formula	symmetry	system	functional	cell volume per atom [Å³ per atom]	lab value
keatite (SiO2)	-	-	Vashishta (force field)	14	volume = 13.22 Å³/atom (293 K, diffraction)
C2N2Se	Cmce	at 2 gigapascals	SCAN+rVV10	17	C2N2Se (Pbca) at ambient pressure: volume = 20.38 Å³/atom (diffraction)
Pb2SnCdTe4	R-3m	-	PBEsol	31	-
Ta2Nb2CN3	Cm	uniaxial strain ε = -1% along [100]	r2SCAN	11	-
UFeS3	Cmcm	-	PBEsol	16	-
Zr2TiWSi4	Pm	+2.25% equibiaxial strain in (001)	PBEsol	16	-
La2Mo4O15	P21/c	-0.5% biaxial strain in the (001) plane	r2SCAN	15	-
InSbO4	Cmmm	-	PBEsol	12	-
C12H12Sb2S2	P-1	at 3 gigapascals	HSE06+D3	11	-
Nb	Pm-3n	-	MACE-MPA-0 (machine-learned potential)	19	Nb (Im-3m): volume = 18.56 Å³/atom (diffraction)
Al4NP2As	Pmm2	-	mBEEF	18	-
H4MnAs3NS6	R3	+1.5% equibiaxial strain in (0001)	HSE06	19	unstrained H4MnAs3NS6 (R3): volume = 17.63 Å³/atom (93 K, diffraction)
Pd4Ag2ZnHg	P4/mmm	-	HSE06	16	-
V6TeSe	P3	at 6 gigapascals	PBEsol	13	-
Ba2LaRuO6	R-3	uniaxial strain ε = +3% along [0001]	HSE06	16	unstrained Ba2LaRuO6 (P-1): volume = 15.59 Å³/atom (diffraction)
RuNi2Cu3	Pm	-	MACE-MPA-0 (machine-learned potential)	12	-